Simulation summary

At the r²SCAN level, hexagonal Hg2Li [P6/mmm] shows a volume per atom of 21 Å^3/atom.
According to HSE, orthorhombic CuBaSbSe3 [Cmcm] has a volume per atom of 26 Å^3/atom.
At the r2SCAN+D4 level, orthorhombic tellurium dichloride (TeCl2) [Pnn2] shows a volume per atom of 30 Å^3/atom.
According to r2SCAN+rVV10, cubic hydrogen iodide (HI) [P2_13] has a volume per atom of 29 Å^3/atom. Experiment gives HI (C2/c) a volume of 28.91 Å³/atom (diffraction).
According to GGA-PBE, tetragonal LaAgOTe [P4/nmm] has a volume per atom of 23 Å^3/atom.
At the r2SCAN+rVV10 level, trigonal LiSb2O3I [P321] shows a volume per atom of 21 Å^3/atom.
At the r²SCAN level, cubic barium aluminum tantalate (Ba2AlTaO6) [Fm-3m] shows a volume per atom of 13 Å^3/atom.
At the r²SCAN level, trigonal Sn2Zn19PbS19 [P3m1] shows a volume per atom of 20 Å^3/atom.
At the r2SCAN+D4 level, monoclinic Hg4OHCl3 [Pm] shows a volume per atom of 24 Å^3/atom.
According to r2SCAN+rVV10, orthorhombic Pb4TeBr6 [Imm2] has a volume per atom of 31 Å^3/atom.
At the r²SCAN level, cubic NbLuBa2O6 [Fm-3m] shows a volume per atom of 15 Å^3/atom.
According to r2SCAN+rVV10, monoclinic InCaCl4 [C2/m] has a volume per atom of 28 Å^3/atom.
At the r²SCAN level, cubic PdMgRa2H6 [Fm-3m] shows a volume per atom of 14 Å^3/atom.
At the r²SCAN level, rhombohedral Cu4RbPoS2 [R-3m] shows a volume per atom of 20 Å^3/atom.
According to r²SCAN, KLa2CuTeS3 [Cmcm] has a volume per atom of 29 Å^3/atom.
At the r2SCAN+rVV10 level, orthorhombic SiOF2 [Cmcm] shows a volume per atom of 13 Å^3/atom.
At the r²SCAN level, cubic WAl2N4 [Fd-3m] shows a volume per atom of 10 Å^3/atom.
At the r2SCAN+D4 level, monoclinic tellurium monoiodide (TeI) [C2/m] shows a volume per atom of 41 Å^3/atom. In the lab, it shows a volume of 37.97 Å³/atom (diffraction).
According to r²SCAN, anhydrite III (calcium sulfate) [P6_222] has a volume per atom of 15 Å^3/atom. When CaSO4 (P6222) is measured, the volume is 14.72 Å³/atom (diffraction).
At the r²SCAN level, tetragonal Pb2TlLi [P4/mmm] shows a volume per atom of 27 Å^3/atom.
At the r²SCAN level, florenskyite (FeTiP) shows a volume per atom of 12 Å^3/atom.
According to r²SCAN, LiBaNiGe [Cmcm] has a volume per atom of 28 Å^3/atom.
At the r2SCAN+rVV10 level, hexagonal TaPbS2 [P6_3/mmc] shows a volume per atom of 22 Å^3/atom.
According to r2SCAN+rVV10, trigonal Mn2MgSb2 [P-3m1] has a volume per atom of 24 Å^3/atom.